Simulation summary

| formula | symmetry | case | experimental value | method | volume [A^3/atom] |
|---|---|---|---|---|---|
| ordered Mg₀.₆Hg₀.₄O | Immm | - | - | PET-OMAD-S (machine-learned potential) | 11 |
| Hg5S2Se3 | Imm2 | - | - | PET-MAD-S 1.6 (machine-learned potential) | 28 |
| InAl₂NAs₂ | Cm | - | - | r2SCAN | 19 |
| Al2AsSb | R-3m | - | - | PBEsol | 21 |
| Nb8Ni3Ru | C2/m | - | - | HSE06 | 16 |
| Sc₂Hf₂O₇ | C2/m | - | - | MACE-MPA-0 (machine-learned potential) | 15 |
| PdZn₅ | P2/m | - | - | r2SCAN | 14 |
| LaBi2O4Br | P4/mmm | +1.6% uniaxial strain along [100] | - | PET-OMAD-S (machine-learned potential) | 18 |
| Ga₃Al₂N₂Sb₃ | R3m | - | - | PBEsol | 21 |
| Cs₂Al₂P₂S | C2/m | under biaxial strain of -2% in the (001) plane | - | HSE06 | 27 |
| tetragonal AgInSe₂ | - | - | volume = 27.27 Å³/atom (diffraction) | LDA | 27 |
| AlAsSiSe | P3m1 | -1% uniaxial strain along [11-20] | - | optB88-vdW | 24 |